Cu2GeTe3 (Imm2) | SevenNet-0 (machine-learned potential) | formation energy: -0.13 eV per atom; vs expt.: Cu2GeTe3 (phase not stated): formation enthalpy = -92 kJ/mol (298 K, EMF)
AuInSn (I4mm), (110) surface, 11.6 Å film | PBE | mean distance to the nearest neighbour: 2.829 Å | distance between the film's outermost nuclei: 10.59 Å | shortest distance between two atoms: 2.757 Å
Ge2 N4 Si1(010) slab (P21/m), 6.0 Å film | r²SCAN | electron affinity: 4.64 eV
strontianite (SrCO3) (Pnma) | SevenNet-0 (machine-learned potential) | volume: 13.5 Å³ per atom; vs expt.: volume = 12.76 Å³/atom (diffraction)
Al3InAsSb3 (R3m), (11-20) surface, 17.3 Å film | HSEsol | electron affinity: 4.16 eV
sinoite (Si2N2O), substitutional antimony impurity at the silicon site (Sb(Si)), 1 in 12 | PBE0@PBE | calculated widest gap near the Fermi level: 2.337 eV | calculated gap between filled and empty levels: 2.320 eV | net spin moment of the cell: 1 μB | largest spin moment on one atom: 0.199 μB
Ge3Si (C2/m), neutral Si-on-Ge antisite (next to 4 Ge), under +1% of biaxial strain in the (11-20) plane, 32-atom cell | LDA | mean outward shift of the defect site's first shell of neighbours: -0.033 Å | largest shift of a host atom: 0.043 Å
Al4P3As (R3m), Se substituting for P (site 2 of 3), 1 in 12 | PBE (remark: doubtful) | net spin moment of the cell: 0.334 μB | largest spin moment on one atom: 0.007 μB
C1 N1 Nb1 W1(11-20) slab (P3m1), 5.8 Å film | r2SCAN+SOC | density of states within about 0.2 eV of the Fermi level: 0.568 states/eV per atom
Sn2GePb (P3m1), (11-20) surface, 4.6 Å film | PBE | ionization energy: 4.28 eV
TiWC (P3m1), (11-20) surface, 7.5 Å film | PBE (remark: doubtful: it includes the strain energy of another functional's geometry) | surface energy: 3.31 J/m²
Mo1 S3 Se3 W2 (Cm) | SevenNet-0+D3(BJ) (machine-learned potential) | shear modulus (Hill average): 22.68 GPa | Young's modulus (Hill average): 60.36 GPa | Poisson's ratio (Hill average): 0.331
β-TaNO(001) slab, 5.2 Å film | PBE | electron affinity: 4.58 eV
VB (Fm-3m), (110) surface, 10.6 Å film | LDA | calculated band gap: 0.00 eV; vs expt.: bulk VB (Cmcm): band gap = 0 eV (metallic, no gap)
wurtzite AlN(10-10) slab (P63mc), 8.1 Å film | PBEsol | surface energy: 2.29 J/m²
KAu4Sn2 (I4/mcm), neutral K interstitial, 28-atom cell, from the pure elements | PET-MAD-S 1.6 (machine-learned potential) | formation energy: 0.22 eV
As1 Pt1 Sr1(11-20) slab (P63/mmc), 6.3 Å film | LDA | mean distance to the nearest neighbour: 2.636 Å | distance between the film's outermost nuclei: 4.411 Å | shortest distance between two atoms: 2.364 Å
Ag1 W4(010) slab (Fmmm), 8.9 Å film | PET-OMat-S (machine-learned potential) | surface energy: 2.43 J/m²
Co2 Ge1 Si1(001) slab (P21), 13.7 Å film | PBE | work function: 4.50 eV
GeSi2N4 (Fd-3m) | PBEsol | volume: 8.8 Å³ per atom
Al1 In2 O6 Sc1 (R3), neutral vacant indium site (Va(In)) (site 2 of 2), 40-atom cell, from the pure elements | PBEsol | formation energy: 8.16 eV
MgCd2ZnTe2Se2 (P1) | PBEsol | volume: 29.0 Å³ per atom
Br1 Cl1 Na6 O2 (Fm-3m) | PET-MAD-S 1.6 (machine-learned potential) | volume: 18.2 Å³ per atom
orthorhombic LaTaO4(010) slab, 15.0 Å film | PBE | mean distance to the nearest neighbour: 2.035 Å | distance between the film's outermost nuclei: 13.22 Å | shortest distance between two atoms: 1.881 Å